{"formula": "cubic Ni4N", "xc": "mBEEF", "volume [Å³ per atom]": 10.2}
{"formula": "WB2", "sg": "Cmmm", "xc": "r2SCAN", "volume [Å³ per atom]": 8.7, "observed": "WB2 (P6/mmm): volume = 8.03 Å³/atom (diffraction)"}
{"formula": "CsO3I", "sg": "R3m", "xc": "LDA", "volume [Å³ per atom]": 17.4, "observed": "volume = 20.37 Å³/atom (296 K, diffraction)"}
{"formula": "Ba2HfS2Te2", "sg": "I4/mmm", "xc": "PET-OMat-S (machine-learned potential)", "volume [Å³ per atom]": 31.8}
{"formula": "Sb2OS2", "sg": "Cmc21", "xc": "MACE-MPA-0+D3(BJ) (machine-learned potential)", "volume [Å³ per atom]": 21.2, "observed": "Sb2OS2 (P-1): volume = 21.36 Å³/atom (diffraction)"}
{"formula": "Hf3S2SeTe3", "sg": "R3", "case": "-1% (0001) biaxial strain", "xc": "r2SCAN+D3(BJ)", "volume [Å³ per atom]": 26.7}
{"formula": "HfTi2N2", "sg": "Immm", "case": "P = 7.5 GPa", "xc": "HISS", "volume [Å³ per atom]": 11.7}
{"formula": "Ga2NAs", "sg": "P3m1", "xc": "r2SCAN", "volume [Å³ per atom]": 16.7}
{"formula": "HfSeTe", "sg": "P3m1", "xc": "r2SCAN+D3(BJ)-ATM", "volume [Å³ per atom]": 28.3}
{"formula": "Ba4Mg2PdAuSn4", "sg": "Imm2", "xc": "PET-OMat-S (machine-learned potential)", "volume [Å³ per atom]": 33.8}
{"formula": "WGaAl2", "sg": "I4/mmm", "xc": "PBEsol", "volume [Å³ per atom]": 14.8}
{"formula": "In3GaN3Sb", "sg": "R3m", "xc": "HISS", "volume [Å³ per atom]": 17.8}
{"formula": "MgB2S4", "sg": "I4/m", "xc": "PBEsol", "volume [Å³ per atom]": 16.8}
{"formula": "Mo3Al2Cu3", "sg": "P-4m2", "xc": "WC", "volume [Å³ per atom]": 13.9}
{"formula": "Co4Ni2AlIn5", "sg": "I4/mmm", "xc": "MACE-MPA-0 (machine-learned potential)", "volume [Å³ per atom]": 14.8}
{"formula": "Ag4Al", "sg": "Immm", "xc": "SevenNet-l3i5 (machine-learned potential)", "volume [Å³ per atom]": 17.4}
{"formula": "NbSnO4", "sg": "P213", "xc": "CHGNet 0.3.0 (machine-learned potential)", "volume [Å³ per atom]": 17.5}
{"formula": "BaRhAs2", "sg": "R-3m", "xc": "optB88-vdW", "volume [Å³ per atom]": 23.1}
{"formula": "half-Heusler HfPtGe", "case": "P = 5 GPa", "xc": "r2SCAN", "volume [Å³ per atom]": 18.6}
{"formula": "MoW2B6", "sg": "R-3m", "xc": "r2SCAN", "volume [Å³ per atom]": 8.8}
{"formula": "CuCdGaS3", "sg": "Cm", "xc": "r2SCAN", "volume [Å³ per atom]": 20.7}
{"formula": "CaCu2SiS4", "sg": "I-42m", "xc": "optPBE-vdW", "volume [Å³ per atom]": 20.3}
{"formula": "Cs2Sr2PBi", "sg": "P4mm", "xc": "PBEsol", "volume [Å³ per atom]": 42.6}
{"formula": "BeAt2", "sg": "C2/c", "xc": "rVV10", "volume [Å³ per atom]": 36.5}